With DFT-PBE, we obtain for NbMoSi4 (Cmme) a formation energy of -0.47 eV/atom.

Calculations on BaSrTi2O6 (P4/mmm) (+1% uniaxial strain along [001]) with DFT-PBE yield a volume of 12.7 Å³/atom.

With DFT-r2SCAN, we obtain for LaScSi2O7 (C2) (+2.4% biaxial strain in the (010) plane, other dimensions held) a mean electron effective mass of 2.38 m_e.

With DFT-PBEsol, we obtain for Ge6S5Se (Amm2) (at 1 GPa) a volume of 19.1 Å³/atom.

Calculations on TaW4 (C2/m) with PET-OMat-S (machine-learned potential) (remark: without LO-TO splitting) yield a highest zone-center phonon frequency of 201 cm-1.

With PET-OMat-S (machine-learned potential), we obtain for Mo3Ru5 (Pmm2) a shear modulus (Hill average) of 112.8 GPa, a Young's modulus (Hill average) of 296.4 GPa, a Poisson's ratio (Hill average) of 0.314, a longitudinal speed of sound in a polycrystal of 6.055 km/s, a transverse speed of sound in a polycrystal of 3.152 km/s and an elastic Debye temperature of 430.5 K.

With DFT (LDA), we obtain for HfSSe (P3m1) (-3% biaxial strain in the (0001) plane) a volume of 20.9 Å³/atom.

With DFT-PBE, we obtain for GaSBr (Pmmn) (on the lattice of CrSBr) a calculated band gap of 1.09 eV.

Calculations on Mg2Mn3AlSe8 (R-3m) (-1% biaxial strain in the (11-20) plane) with MACE-MPA-0 (machine-learned potential) yield an energy relative to the unstrained cell of 1.354 meV/atom and a mean in-plane stress, positive in tension of -0.944 GPa.

With DFT-PBEsol, we obtain for BaPbSn2O6 (P4/mmm) (+1% uniaxial strain along [100], other dimensions held) a mean distance to the nearest neighbour of 2.222 Å, a shortest distance from Sn to its first shell of neighbours of 2.029 Å and a longest distance from Sn to its first shell of neighbours of 2.074 Å.

As measured, WPO5 (Pna21) has a volume of 13.67 Å³/atom (diffraction). Calculations on WPO5 (Pnma) with DFT-PBEsol yield a volume of 14.2 Å³/atom.

Calculations on ScGaAl2Sb4 (Cm) with DFT-PBE yield a hole mass (harmonic mean over directions) of 0.358 m_e.